Simulation summary

When RbI (Fm-3m) is measured, the volume is 49.21 Å³/atom (diffraction).
Task: estimate the BEEF-vdW result for rock-salt RbI (space group Fm-3m).
Answer: average volume per atom 54.1 Å^3/atom

Task: estimate the r2SCAN+rVV10 result for Re2P (space group Pnma).
Answer: enthalpy of formation -0.32 eV/atom